DFT results

Compound  Symmetry  Case  Functional  Remark  Result  experiment
intermetallic MgAuCuGa  F4̄3m  -  HSE12s  -  volume 16 Å³ per atom  -
Ag₂MnPbSe₄ (silver manganese lead selenide)  I4̄2m  -  LDA  -  mean density of states in a window of roughly ±0.2 eV centred on E_F 0.488 states/eV per atom; spin polarisation of the electronic states near the Fermi level 36.80 %; largest local spin magnetic moment μ_spin 3.572 μ_B  -
CaB₂TiO₆  R3̄c  -  HISS+SOC  -  theoretical energy band gap 6.0 eV  -
CaRh₂GaSi (calcium rhodium gallium silicide)  I4mm  at 10 GPa  HISS+SOC  -  mean density of states in a window of roughly ±0.2 eV centred on E_F 0.280 states/eV per atom  -
ZrHf₂Se₄S₂  Cm  -  vdW-DF2  -  hole effective mass m_h* harmonically averaged over directions 0.746 m0  -
YMo5  P4/mmm  on the lattice of ScMo5  PBEsol  -  room-temperature resistivity 12 μΩ-cm  -
intermetallic Ti₅Ir  Cmmm  -  PET-OMat-S (machine-learned potential)  without LO-TO splitting  maximum zone-center phonon frequency (no LO-TO splitting) 253 1/cm  -
intermetallic HfTiCoNi  Amm2  -  PBEsol  -  volume 14 Å³ per atom  -
Ba₄In₃Ga₃Si₂ (barium indium gallium silicide)  Imm2  -  HSE06  -  theoretical energy band gap 0.0 eV  -
Ba₃SnS₄ (barium tin sulfide)  Pmm2  -  PBEsol  -  volume 30 Å³ per atom  -
Zr₄SiGe₇  Cm  -  PET-MAD-S 1.6 (machine-learned potential)  -  E_f -0.6 eV/atom  -
B2 MgAu  Pm3̄m  +1.5% biaxial strain parallel to (001)  HSE06  doubtful: the k-mesh, or the interpolation on it, may be too coarse  volume 18 Å³ per atom  unstrained MgAu (Pm-3m): volume = 17.31 Å³/atom (diffraction)